Calculated properties

derived from G0W0 from HSE06 predicts that NaSmS2 [R-3m, rhombohedral] (remark: 4f levels left out) has a one-shot GW bandgap correction ΔEg on top of HSE06 of 0.97 eV.

r2SCAN predicts that Pt2WO5 [R-3m, rhombohedral] has an average volume per atom of 16 Å^3/atom.

HSE06 gives WAlCN [P63mc] a calculated minimum direct band gap of 1.89 eV.

r2SCAN+DMFT at 600 K gives MnFe4N5 [R3m, rhombohedral] a proportion of states on the magnetic ions at the poorer edge of the DMFT band gap, defined as 0 if the gap is absent or set by a broad band of 0.00 %.

r2SCAN gives MnRuSi2 [P21, monoclinic] a K0 of 184 GPa.

r2SCAN predicts that VW4Si3 [I4/mcm, tetragonal] has an average volume per atom of 14 Å^3/atom.

r2SCAN gives LaSc3InN5 [P3] a heat of formation of -1.5 eV/atom.

r2SCAN predicts that ordered FeGe0.2Si0.8 [P212121, orthorhombic] has a heat of formation of -0.2 eV/atom.

r2SCAN predicts that Ir4Si3 [I-43d, cubic] has a heat of formation of -0.1 eV/atom.

r2SCAN predicts that Zr2Zn2Sn [Cmmm] has an average volume per atom of 19 Å^3/atom.

r2SCAN predicts that the (0001) MnNi2Al3 surface [P-3m1, trigonal] has a surface energy of 1.7 J/m2.

rev-vdW-DF2 predicts that 1T-TiTe2 [P-3m1] has a heat of formation of -0.7 eV/atom. When it is measured, the formation enthalpy is -50.9 kcal/mol.

r2SCAN+rVV10 gives the (11-26) LiGeTe2 surface [R-3m, rhombohedral] a surface energy of 0.4 J/m2.

r2SCAN gives ordered Ga0.5Al1.5O3 [P-1, triclinic] a heat of formation of -3.0 eV/atom.

HSE06 gives Mn2FeO3 [Ibam, orthorhombic] a calculated minimum direct band gap of 2.30 eV.

r2SCAN gives LaPd2O4 [I41/a, tetragonal] an average volume per atom of 13 Å^3/atom.

r2SCAN+DMFT at 600 K with a fixed double counting predicts that YScFe2Si2 [P4/nmm, tetragonal] (double counting: fixed, bands: r2scan, kelvin: 600) has a proportion of states on the magnetic ions at the poorer edge of the DMFT band gap, defined as 0 if the gap is absent or set by a broad band of 0.00 %.

r2SCAN predicts that K3LiSiO4 [P21/c, monoclinic] has a heat of formation of -2.3 eV/atom.

r2SCAN gives the (110) CoCuGa2 surface [Fm-3m, cubic] a surface energy of 0.9 J/m2.

r2SCAN predicts that YZr2NbO8 [I-42m, tetragonal] has an average volume per atom of 12 Å^3/atom.

HSE06+MBD predicts that silicon sesquitelluride [P6122, hexagonal] (scheme: MBD, parts: chains) has a MBD-corrected HSE06 chain–chain binding energy E_bind of 127 meV/Å.

r2SCAN predicts that Fe2Co4AlSi [P4/mmm, tetragonal] has a volumetric mass density of 7.50 g/cc, a decomposition energy (negative if stable) of -7 meV atom⁻¹, a cohesive energy of 4.99 eV/atom and a N(EF) of 0.17 per eV per atom.

r2SCAN+U+rVV10 gives Ni3SnO5 [P-31m, trigonal] a heat of formation of -1.2 eV/atom.

PBEsol+DMFT at 600 K, paramagnetic predicts that ZnCr2(PO4)2 [C2/c, monoclinic] has a maximum DMFT instantaneous local moment √⟨m_z²⟩ of 3.97 Bohr magnetons, a largest screened local moment along one axis from paramagnetic DMFT of 3.90 Bohr magnetons and a paramagnetic DFT+DMFT gap of 2.7 eV.

r2SCAN predicts that Ba2LaTaO6 [C2/m, monoclinic] has an average volume per atom of 16 Å^3/atom.

r2SCAN+U predicts that V3O4 [P-1, triclinic] has a heat of formation of -2.4 eV/atom.

r2SCAN predicts that ScW4B [Pmmn, orthorhombic] has a magnetic moment of 0.0 μB/atom.

r2SCAN gives the (001) Ni2Pd3 surface [I4/mmm, tetragonal] a surface energy of 1.6 J/m2.

HSE06 gives potassium monoferrite [I-42d, tetragonal] an average volume per atom of 16 Å^3/atom. Experiment gives KFeO2 (Pbca) a volume of 15.55 Å³/atom (diffraction).

r2SCAN+U predicts that Bi2FeO5 [Pmc21] has a volumetric mass density of 7.90 g/cc, a decomposition energy (negative if stable) of 96 meV atom⁻¹ and a N(EF) of 0.13 per eV per atom.

PBEsol+DMFT at 600 K with a fixed double counting gives Fe18Al20Ge [P2/m] (double counting: fixed, bands: pbesol, kelvin: 600) a proportion of states on the magnetic ions at the poorer edge of the DMFT band gap, defined as 0 if the gap is absent or set by a broad band of 0.00 %.

r2SCANh predicts that monoclinic samarium oxymolybdate (remark: 4f levels left out) has a calculated minimum direct band gap of 3.32 eV and a calculated band gap including spin-orbit coupling of 3.29 eV.